Calculated properties

rhombohedral InAl₅N₆ (space group #146) by HSE06 → theoretical min. direct gap 4.297 eV
rhombohedral Pb₄Se₃Te (space group #166) by PBEsol (remark: without LO-TO splitting) → maximum zone-center phonon frequency (no LO-TO splitting) 144 1/cm
monoclinic La₃Y₂LuSe₃S₃ (space group #8) by r2SCAN → V/N 24.4 Å³/atom
tetragonal CsAgCaH₄ (space group #107) by PBEsol → formation energy 0.03 eV/atom
Rb3Cr3SeS5 (space group Cm) by PBEsol (remark: doubtful) → electron effective mass m* 0.84 m_0
monoclinic ScBr₂I (space group #12) by r2SCAN+D3(BJ) → V/N 33.3 Å³/atom
Bi2Te3-type indium(III) telluride (space group #166), +1.5% uniaxial strain along [11-20] by r2SCAN+D3(BJ) → V/N 31.0 Å³/atom; vs experiment: unstrained In2Te3 (F-43m): volume 35.18 Å³/atom (diffraction)
rutile germania by PET-OMAD-S+D3(BJ) (machine-learned potential) → V/N 9.3 Å³/atom; vs experiment: volume 9.22 Å³/atom (diffraction)
orthorhombic copper germanium selenide, -1% biaxial strain in the (010) plane by HSE12s → V/N 21.7 Å³/atom; vs experiment: unstrained Cu2GeSe3 (Cc): volume 21.48 Å³/atom (293 K, diffraction)
hexagonal gadolinia, +2.25% shear strain between [1-100] and [0001] by r2SCAN → maximum local spin moment 6.906 μB, strain energy 1.809 meV per atom, shear stress τ 1.818 GPa
orthorhombic TaRuNiCu (space group #47), -2.4% biaxial strain in the (001) plane by r2SCAN → V/N 12.8 Å³/atom
WV3C4 (space group Pmm2) by AM05 → theoretical E_g 0.00 eV